Calculated properties

PBE+D3(BJ) predicts that a nanosheet of SeTeV has a highest spin magnetic moment among all atomic sites of 0.907 Bohr magnetons.

vdW-DF2 predicts that a nanosheet of cobalt bromide (2L, θ = 0°, Br aligned over a deeper Br atom) has a highest spin magnetic moment among all atomic sites of 2.503 Bohr magnetons and an interlayer binding energy E$_{b}$ of the two sheets of 0.288 J m⁻².

PBE+D3(BJ) predicts that a nanosheet of Bi$_{2}$MnTe$_{4}$ has a highest spin magnetic moment among all atomic sites of 4.062 Bohr magnetons.

r2SCAN gives B$_{6}$Fe$_{4}$NiPt (Amm2) (superlattice period 1 + 1) a highest spin magnetic moment among all atomic sites of 1.593 Bohr magnetons.

LDA gives CoCu$_{4}$NiSn$_{2}$ (C2/m) (superlattice period 2 + 2) (remark: doubtful) a highest spin magnetic moment among all atomic sites of 0.000 Bohr magnetons.

vdW-DF-C09 gives a nanosheet of ClCrP (double layer, interlayer rotation 180°, P at the Cl top site) a highest spin magnetic moment among all atomic sites of 2.443 Bohr magnetons.

PBEsol gives MnO$_{6}$Sr$_{2}$W (Fm-3m) a highest spin magnetic moment among all atomic sites of 3.322 Bohr magnetons. When MnO6Sr2W (P21/c) is measured, the ordered moment is 4.54 μB (for Mn, 2.4 K, neutron powder diffraction).

PBE0 gives GdYO3 (P3m1) a highest spin magnetic moment among all atomic sites of 6.842 Bohr magnetons.

PBE gives a nanosheet of vanadium ditelluride (bilayer, one layer rotated by 180°, Te at the hollow site) a highest spin magnetic moment among all atomic sites of 0.919 Bohr magnetons.

HSE03 predicts that PrSbTe (P4/nmm) has a highest spin magnetic moment among all atomic sites of 1.905 Bohr magnetons.